{"formula": "Ba₂MgInZn₂Ga₄", "sg": "#21", "case": "(001) plane strained biaxially by -1%", "xc": "r2SCAN meta-GGA", "lattice constant a [Å]": 6.406, "lattice constant b [Å]": 11.19, "lattice constant c [Å]": 6.527, "density [g/cm³]": 5.847, "mean distance to the nearest neighbour [Å]": 2.817, "shortest distance from Ba to its first shell of neighbours [Å]": 3.442}
{"formula": "LaAlSeS", "sg": "#6", "case": "(001) plane strained biaxially by -1.6%", "xc": "HSE06 hybrid DFT", "lattice constant a [Å]": 4.163, "lattice constant b [Å]": 4.034, "lattice constant c [Å]": 5.834, "density [g/cm³]": 4.958, "mean distance to the nearest neighbour [Å]": 2.570, "shortest distance from La to its first shell of neighbours [Å]": 3.025}
{"formula": "Al3BN2P2", "sg": "P3m1", "xc": "HSE06 hybrid DFT", "calculated band gap [eV]": 0.00}
{"formula": "BaCu₂BP", "sg": "#107", "xc": "r²SCAN+D3(BJ)-ATM", "formation energy [eV/atom]": -0.19}
{"formula": "Al₃B₂P₃As₂", "sg": "#160", "case": "(0001) plane strained biaxially by -1.5%", "xc": "OFR2", "volume [Å³/atom]": 17.3}
{"formula": "YNi4Sn", "sg": "Cmmm", "xc": "rVV10", "volume [Å³/atom]": 15.7}
{"formula": "Fe₂Rh", "sg": "#227", "xc": "PET-OMat-S (machine-learned potential)", "lowest optical phonon at the zone centre (negative if imaginary) [cm⁻¹]": 138.0}
{"formula": "TiGeO₄", "sg": "#13", "case": "same cell size and shape as SnGeO₄", "xc": "PBEsol+DMFT", "largest lasting moment of a d shell in the paramagnet [μB]": 0.000, "largest instantaneous moment of a d shell [μB]": 1.141}
{"formula": "In4NP3", "sg": "R3m", "case": "+3% biaxial strain in the (0001) plane, other dimensions held", "xc": "PET-OMAD-S (machine-learned potential)", "remark": "without LO-TO splitting", "highest zone-center phonon frequency [cm-1]": 486}
{"formula": "Al3Ni2", "sg": "Immm", "case": "+2% biaxial strain in the (100) plane", "xc": "r²SCAN+rVV10", "density of states within about 0.2 eV of the Fermi level [states/eV per atom]": 0.417, "energy relative to the unstrained cell [meV/atom]": 8.230, "mean in-plane stress, positive in tension [GPa]": 4.976}
{"formula": "GaS", "sg": "#58", "xc": "r2SCAN meta-GGA", "lowest optical phonon at the zone centre (negative if imaginary) [cm⁻¹]": 67.62, "mean electronic relative permittivity": 6.339, "long-wavelength refractive index (mean over directions)": 2.518, "measured": "GaS (P63/mmc): refractive index 2.715 (at 633 nm); GaS (beta, hexagonal layered, P63/mmc): electronic permittivity 6.54 (single crystal, in the basal plane, 300 K, refractive index dispersion from transmission and reflection)"}
{"formula": "Li3BiTe4", "sg": "Cmmm", "xc": "HISS", "calculated band gap [eV]": 0.00}
{"formula": "CdSnPAs", "sg": "I212121", "xc": "r²SCAN+D3(BJ)-ATM", "formation energy [eV/atom]": -0.18}
{"formula": "ordered Al₀.₂₅Ga₀.₇₅OF", "sg": "#156", "xc": "rVV10", "bulk modulus [GPa]": 144}
{"formula": "CsKGeCl₆", "sg": "#216", "xc": "DFT (PBEsol)", "mean electron effective mass [m_e]": 0.54}
{"formula": "Rb3SbF6", "sg": "R3", "xc": "r²SCAN+D4", "remark": "doubtful", "hole mass (harmonic mean over directions) [m_e]": 8.849}